Calculated properties

LiTiNO (space group Pmmn)
functional: r2SCAN
formation energy: -2.29 eV per atom

Tl₂ZrF₆ (space group P3̄m1), pressure: 7.5 GPa
functional: SOGGA
remark: without LO-TO splitting
highest zone-center phonon frequency: 594 cm⁻¹

Mg₂AuGaS₄ (space group I4̄2m)
functional: LDA
volume: 21.1 Å³ per atom

RuZnGa2 (space group P4/mmm)
functional: PET-OMAD-S (machine-learned potential)
remark: doubtful: it relaxed to a cell whose proportions differ from the given one's by over 8%
lowest optical phonon at the zone centre (negative if imaginary): 122.4 cm⁻¹

Ca₂IrRhN₂ (space group Pmmm), with the lattice vectors of Sr₂IrRhN₂
functional: r2SCAN
mean distance to the nearest neighbour: 2.152 Å
mean distance from the Ca site to its 4 nearest neighbours: 2.719 Å

Cd3Zn2Se2Te3 (space group Imm2), +2% biaxial strain in the (010) plane, other dimensions held
functional: Stillinger-Weber (force field)
lowest optical phonon at the zone centre (negative if imaginary): 44.54 cm⁻¹

LaNi₄In (space group F4̄3m)
functional: MACE-MPA-0 (machine-learned potential)
remark: without LO-TO splitting
highest zone-center phonon frequency: 230 cm⁻¹

TiMnTe₄ (space group P3̄m1), pressure: 1 GPa
functional: HISS
computed band gap: 0.00 eV

LaZrSbO₆ (space group P312)
functional: PBEsol
remark: doubtful
hole mass (harmonic mean over directions): 2.129 m_e

SrLuAgSe₃ (space group Cmcm)
functional: MACE-MPA-0 (machine-learned potential)
shear modulus (Hill average): 21.81 GPa
Young's modulus (Hill average): 56.18 GPa
Poisson's ratio (Hill average): 0.288
longitudinal speed of sound in a polycrystal: 3.316 km/s
transverse speed of sound in a polycrystal: 1.810 km/s
elastic Debye temperature: 204.8 K

HfZr2Zn3 (space group P4/mmm)
functional: r2SCAN
remark: doubtful
Drude plasma energy (mean over directions): 1.945 eV
Drude plasma energy (in the basal plane): 2.012 eV

rhombohedral dibismuth triselenide, uniaxial strain ε = -1.5% along [0001]
functional: LDA
volume: 27.0 Å³ per atom
measured: unstrained Bi2Se3 (R-3m): volume 28.38 Å³/atom (diffraction)

CaIr₂Ge₂ (space group I4/mmm)
functional: MACE-MPA-0 (machine-learned potential)
volume: 18.3 Å³ per atom

SrCa2Al (space group P4mm)
functional: HSE06
lowest optical phonon at the zone centre (negative if imaginary): 85.74 cm⁻¹

hcp nickel
functional: r2SCAN
net magnetic moment: 0.69 μB per atom
measured: Ni (Fm-3m): saturation moment per atom 0.6 μB (bulk value)

Hg₅MgSe₂Te₄ (space group P3m1)
functional: r2SCAN+rVV10
volume: 32.6 Å³ per atom